| Compound | Symmetry | Case | lab value | Method | Remark | Result |
|---|---|---|---|---|---|---|
| Ba2InO3Br | P4/nmm | (001) in-plane biaxial strain of -1% | - | evGW@r²SCAN | - | computed minimum direct band gap 4.437 eV |
| Ti2TaB6 | P6/mmm | - | - | GGA-PBEsol | - | average DOS within approximately ±0.2 eV of the Fermi level 0.213 states/eV per atom; Voigt–Reuss–Hill shear modulus 255.3 GPa; polycrystalline Young's modulus (Hill) 589.8 GPa; second-order elastic constant C11 659.1 GPa; second-order elastic constant C12 97.60 GPa; second-order elastic constant C13 146.3 GPa |
| calcium disulphide (CaS2) | I4/mcm | - | - | GGA-PBEsol | - | E_form -1.45 eV/atom |
| CuAu-ordered copper indium disulfide | - | (100) in-plane biaxial strain of +1% | unstrained CuInS2 (chalcopyrite, I-42d): band gap 1.55 eV (single crystal, 4.2 K, photoluminescence) | HSE | - | computed minimum direct band gap 1.150 eV; E_strain 1.688 meV/atom; average in-plane stress (tensile positive) 1.248 GPa |
| rocksaline MgMoN2 | - | shear strain of +6.75% between the [0001] and [11-20] directions | - | HSE | - | computed minimum direct band gap 2.341 eV |
| CaLiIn5 | P4/mmm | lattice parameters set to CaZnIn5 values | - | r²SCAN | - | average DOS within approximately ±0.2 eV of the Fermi level 0.447 states/eV per atom |
| Fe2Co | P-3m1 | - | - | r²SCAN+rVV10 | - | average DOS within approximately ±0.2 eV of the Fermi level 0.340 states/eV per atom; spin polarisation of the electronic states near the Fermi level -24.43 %; largest atomic spin magnetic moment 2.951 μB |
| Sn2HfSiO6 | R3 | - | - | TASK | - | harmonic mean of the directional hole effective masses 0.488 m0 |
| BaGaAlSe4 | P4/nbm | - | - | GGA-PBEsol | - | low-frequency dielectric constant 9.6 |
| Ag2HgSiSe4 | I-42m | - | - | r²SCAN | - | cell volume per atom 25.9 Å3/atom |
| Pt3B | P6_322 | - | - | PET-OMAD-S (machine-learned potential) | without LO-TO splitting | top zone-centre optical mode 593 cm-1 |
| In4Al2PSb5 | P3m1 | on the lattice of Ga4Al2PSb5 | - | OFR2 | - | computed E_gap 0.00 eV |
| ottemannite (Sn2S3) | Pnma | - | - | r²SCAN | - | computed minimum direct band gap 1.142 eV |
| ScGaAlN3 | P6_3mc | - | - | PET-MAD-S 1.6 (machine-learned potential) | - | cell volume per atom 12.0 Å3/atom |
| CaNiCuSi2 | I-4m2 | - | - | GGA-PBEsol | - | electron-phonon resistivity at 300 K 12.8 uOhm cm |
| BaScAu2Ga2 | P-3m1 | - | - | r²SCAN | without LO-TO splitting | top zone-centre optical mode 214 cm-1 |